First-principles data

DFT-PBEsol gives CuGaS2 (P63/mmc) a hole mass (harmonic mean over directions) of 0.597 m_e. Measurements on CuGaS2 (chalcopyrite, I-42d) find a hole mass of 0.69 m_e.
vdW-DF-cx predicts that CdZnSSe (No. 160) has a hole mass (harmonic mean over directions) of 0.261 m_e.
vdW-DF predicts that InGaP<sub>2</sub> (No. 156) has a hole mass (harmonic mean over directions) of 0.105 m_e.
DFT (LDA) predicts that HfSn<sub>3</sub>S<sub>7</sub>Se (No. 156) has a hole mass (harmonic mean over directions) of 0.289 m_e.
BLYP+D3(BJ) gives Ag3PS4 (I-42m) (remark: doubtful) a hole mass (harmonic mean over directions) of 0.771 m_e.
DFT-r2SCAN predicts that TiSiC<sub>2</sub> (No. 8) has a hole mass (harmonic mean over directions) of 0.890 m_e.
DFT (LDA) predicts that SrCaHf<sub>2</sub>O<sub>6</sub> (No. 123) (remark: doubtful) has a hole mass (harmonic mean over directions) of 1.199 m_e.
DFT-PBE gives AlScO<sub>3</sub> (No. 221) a hole mass (harmonic mean over directions) of 0.646 m_e, a shear modulus (Hill average) of 130.5 GPa, a Young's modulus (Hill average) of 322.4 GPa, an elastic constant C11 of 386.2 GPa and an elastic constant C12 of 111.2 GPa. When AlScO3 (perovskite, Pnma) is measured, the shear modulus is 140 GPa (isotropic aggregate).
DFT-PBEsol gives Pb3F5Cl (Cmc21) (at 4.5 GPa) a hole mass (harmonic mean over directions) of 4.455 m_e.
DFT-PBE gives Pb<sub>3</sub>SnTi<sub>2</sub>O<sub>9</sub> (No. 99) a hole mass (harmonic mean over directions) of 0.709 m_e.
r²SCAN+D3(BJ) predicts that W<sub>4</sub>S<sub>3</sub>Se<sub>4</sub>Te (No. 8) (-0.8% uniaxial strain along [010]) has a hole mass (harmonic mean over directions) of 0.865 m_e, an energy relative to the unstrained cell of 0.864 meV/atom and a uniaxial stress, positive in tension of -1.668 GPa.
DFT-r2SCAN predicts that cubic BaZrO<sub>3</sub> (No. 221) (-1.5% biaxial strain in the (001) plane) (remark: doubtful) has a hole mass (harmonic mean over directions) of 1.237 m_e.
r²SCAN+D3(BJ) predicts that BiTeCl (P63mc) (+1.5% uniaxial strain along [0001], other dimensions held) has a hole mass (harmonic mean over directions) of 0.842 m_e, an energy relative to the unstrained cell of 0.519 meV/atom and a uniaxial stress, positive in tension of 0.326 GPa.
DFT-r2SCAN predicts that SrCeO3 (P3m1) (-2% biaxial strain in the (0001) plane) (remark: doubtful) has a hole mass (harmonic mean over directions) of 3.935 m_e.
DFT-PBE gives MgHg<sub>4</sub>S<sub>5</sub> (No. 160) (remark: doubtful: the gap is so narrow that the bands may be inverted) a hole mass (harmonic mean over directions) of 0.095 m_e.
DFT-PBEsol gives pyrophanite (MnTiO<sub>3</sub>) a hole mass (harmonic mean over directions) of 2.221 m_e and a largest spin moment on one atom of 4.139 μB. Experimentally, it has an ordered moment of 4.529 μB (for Mn, 5 K, neutron powder diffraction).